Calculated properties

Compound, Symmetry, System, measured, Theory, Remark, Result
δ-GaSe, -, "sheet, thickness of 3 layers", "GaSe (P63mc): band gap 3.5 eV (film, 1 layer, 77 K, scanning tunnelling spectroscopy)", HSE06@PBE, -, calculated lowest direct band-gap energy E_dir 2.139 eV
Al7Te10, #155, "Si-on-Al substitution (Si_Al) (site 3 of 3), 1 of 14 replaced", -, DFT-PBEsol, "doubtful: the moment doesn't fit the electron count, so bands are partly filled on this k-mesh", net spin magnetisation per cell 0.750 Bohr magnetons; maximum atom-resolved spin moment 0.109 Bohr magnetons
CaNi2P2, I4/mmm, "(100) surface, 3.9 Å film", -, DFT-PBEsol, -, mean distance to the closest neighbouring atom 2.287 angstrom; slab thickness d between the centres of the outermost atoms 2.083 angstrom; closest atom–atom distance 2.176 angstrom
NbWSe4, Pmmn, -, -, r2SCAN+rVV10, -, density of states N(E) averaged over approximately EF ± 0.4 eV 0.427 states/eV per atom
FeNiB2, #11, "(010) slab, 9.0 Å thick film", -, PET-OMat-S (machine-learned potential), -, specific surface energy 2.81 J/m²
C3Si, #156, "As-on-Si substitution (As_Si), 1 of 9 replaced", -, LAK, doubtful: it includes the strain energy of another functional's geometry, ΔE_sub 4.38 eV
Au2S3, #43, "(010) slab, 3.6 Å thick film", -, DFT-PBE, -, electron affinity (EA) 5.73 eV
ilmenite-type MgSnO3, #148, "Ta-on-Sn substitution (Ta_Sn), 1 of 8 replaced", -, DFT-PBEsol, -, ΔE_sub -2.50 eV
defect chalcopyrite CdAl2S4, I-4, "In substituting for Cd, 1 in 5", -, DFT-PBEsol, -, net spin magnetisation per cell 0.926 Bohr magnetons; maximum atom-resolved spin moment 0.189 Bohr magnetons
NaMoO2, R-3m, -, -, PET-OMAD-S (machine-learned potential), -, volume 10.2 Å^3/atom
MgCd4S4Te, #119, "(100) slab, 6.4 Å thick film", -, WC, -, ionization potential 5.06 eV
CsSrCl3, Cm, -, -, PET-MAD-S 1.6 (machine-learned potential), doubtful, volume 36.4 Å^3/atom
Mg4SiGe, #123, -, -, DFT-r2SCAN, -, volume 21.3 Å^3/atom
ilmenite-type NiTiO3, -, "(0001) slab, 18.1 Å thick film", -, PET-OMat-S (machine-learned potential), not the ground state, specific surface energy 1.74 J/m²
Au2In4AgSn3, #38, -, -, PET-OMAD-S (machine-learned potential), -, enthalpy of formation -0.02 eV per atom
SrCuZnGe2, #119, -, -, DFT-PBEsol, -, unit-cell parameter a 4.216 angstrom; c 10.47 angstrom; calculated density 6.458 g/cm^3; mean distance to the closest neighbouring atom 2.651 angstrom; closest atom–atom distance 2.505 angstrom